DFT results

Formula & Symmetry & System & lab value & Method & Remark & Result \\
\hline
K$_{3}$SbO$_{4}$ & P-43n & -4.5% isotropic strain within the (001) plane & - & BLYP+D3 & - & electron effective mass 0.49 m_e \\
intermetallic Sc$_{6}$CoNi & Pmmm & uniaxially strained by -2.4% along [010] & - & PBEsol & - & calculated E$_{g}$ 0.00 eV \\
rhombohedral SrAuS2 & R-3m, rhombohedral & - & - & MACE-MPA-0 (machine-learned potential) & - & bulk modulus B$_{0}$ 18 GPa \\
La6LuGaO & F-43m & - & - & PBEsol & - & ΔE$_{f}$ -0.67 eV/atom \\
titanium ruthenium molybdenum nitride TiRu$_{2}$MoN$_{4}$ & P-3m1 & - & - & SevenNet-0 (machine-learned potential) & without LO-TO splitting & highest Γ-point phonon frequency 588 cm-1 \\
indium bismuthide (InBi) & P4/mmm & - & - & TASK & - & density of states within about 0.2 eV of the Fermi energy 0.500 states/eV per atom \\
Li3NbS2Se2 & Cc & - & - & HSE06 & - & density 2.371 g/cm³; average nearest-neighbor distance ⟨d$_{NN}$⟩ 2.383 Å; a-axis length 14.87 Å; lattice constant b 8.735 Å; unit-cell parameter c 8.729 Å; conventional-cell β 123.9 deg \\
RhZn7 & Fm-3m & - & - & MACE-MPA-0 (machine-learned potential) & - & polycrystalline P-wave velocity 4.155 km/s; polycrystalline shear wave velocity 2.050 km/s; Debye temperature (elastic) 281.9 K \\
intermetallic Fe$_{4}$CoGa$_{5}$ & P4/mmm & -2% isotropic strain within the (001) plane & - & PBEsol & - & density of states within about 0.2 eV of the Fermi energy 0.976 states/eV per atom; spin polarisation of the electronic states near the Fermi level -67.55 %; largest local spin magnetic moment μ$_{spin}$ 0.713 μB; E$_{strain}$ 7.626 meV/atom; mean in-plane stress σ$_{∥}$ (positive = tensile) -5.026 GPa \\
Ba3InO4F & I4/mcm & - & - & HSE06 & - & average volume per atom 18.1 Å^3/atom \\
Y3SiN & Cmcm & - & - & r²SCAN & - & ΔE$_{f}$ -1.14 eV/atom \\
C$_{16}$H$_{10}$ZnN$_{4}$O$_{2}$ & P-1 & - & - & HSE06+D3 & - & calculated E$_{g}$ 3.49 eV \\
PbBeZn2Se4 & P3m1 & - & - & PBEsol & doubtful: the gap is so narrow that the bands may be inverted & electron effective mass 0.86 m_e \\
copper zinc oxide Cu$_{2}$ZnO$_{4}$ & I4$_{1}$/amd & - & - & r²SCAN & - & average volume per atom 10.9 Å^3/atom \\
CdAl2O4 & R3m & - & CdAl2O4 (Fd-3m): formation enthalpy = -1917 kJ/mol (298 K, Kubaschewski's thermochemical tables) & LDA & doubtful: it includes the strain energy of another functional's geometry & ΔE$_{f}$ -2.79 eV/atom \\
Co4Cu & I4/m & on the lattice of Ir4Cu & - & PBEsol & - & density of states within about 0.2 eV of the Fermi energy 1.185 states/eV per atom; spin polarisation of the electronic states near the Fermi level -72.08 %; largest local spin magnetic moment μ$_{spin}$ 1.854 μB \\